Simulation summary

When GaAlIn₂S₄ [#1] is calculated with PBEsol, the total energy minus that of the C2 configuration in which 100% of pairs are unlike is -0.635 meV atom⁻¹.

We ran PBEsol on Nb3Co3Pt2 [Pmm2] and found that its enthalpy of formation is -0.20 eV atom⁻¹.

We ran HSE06 on LaNbO4 [I41/amd] and found that its theoretical minimum vertical band gap is 5.927 eV, its arithmetic mean of the Voigt and Reuss shear moduli is 34.95 GPa, its Young's modulus (Voigt–Reuss–Hill average) is 95.32 GPa, its elastic tensor component C11 is 200.8 GPa, its elastic tensor component C12 is 49.54 GPa and its elastic tensor component C13 is 77.42 GPa. When LaNbO4 (monoclinic fergusonite, C2/c) is measured, the band gap is 4.35 eV (powder, UV-vis diffuse reflectance).

When Ru₂CaBGe₂ [#123] is calculated with r2SCAN, the unit-cell parameter a is 4.147 Å, the cell length c is 5.507 Å, the calculated density is 6.982 g/cm3 and the average nearest-neighbour interatomic distance is 2.326 Å.

We ran MVS on Mn2GeI6 [C2/m] and found that its theoretical band gap is 2.05 eV.

We ran r2SCAN on BiPd₉Fe₂ [#139] (ordering with I4/mmm symmetry, 56% of pairs unlike) and found that its average volume per atom is 15.3 A^3/atom.

We ran HSE12 on C₄H₁₆B₅NO₁₁ [#1] and found that its theoretical band gap is 7.71 eV.

When wurtzite HgTe is calculated with r2SCAN, the K0 is 40 GPa. In experiments on HgTe (zincblende, F-43m), the bulk modulus is 42.3 GPa.

When CoFe₃Si₄ [#146] ((0001) in-plane biaxial strain of +3.6%) is calculated with HSE06, the theoretical band gap is 0.00 eV.

When C10H4Cl5NO2S [P-1] (-2% uniaxial strain along [001]) is calculated with HSE06+D3(BJ), the theoretical minimum vertical band gap is 3.336 eV, the E_strain is 0.134 meV atom⁻¹ and the axial stress under uniaxial loading (tensile positive) is -0.199 GPa.

We ran rSCAN on an isolated sheet of GaIn₃Te₄ (+1.5% uniaxial strain along the shortest lattice vector, other dimensions fixed) and found that its theoretical minimum vertical band gap is 1.539 eV.

When CuAuBi2Te6 [Cm] (+1.6% uniaxial strain along [001]) is calculated with HSE06, the theoretical minimum vertical band gap is 0.632 eV, the E_strain is 1.318 meV atom⁻¹ and the axial stress under uniaxial loading (tensile positive) is 0.777 GPa.

We ran PET-OMat-S (machine-learned potential) on paramontroseite VO₂ (uniaxially strained by -1% along [001]) (remark: doubtful: it relaxed to a cell whose proportions differ from the given one's by over 8%) and found that its E_strain is 0.293 meV atom⁻¹ and its axial stress under uniaxial loading (tensile positive) is -0.796 GPa.

We ran HSE06 on K3TaSeTe3 [R3m] (-1% uniaxial strain along [0001]) and found that its average electron effective mass is 0.98 m₀.

When AgNpCsS₃ [#63] is calculated with PBEsol, the first-shell Ag bond distance (max.) is 2.510 Å.

When ZnLiSrAs₂ [#119] is calculated with PBEsol, the average volume per atom is 20.2 A^3/atom.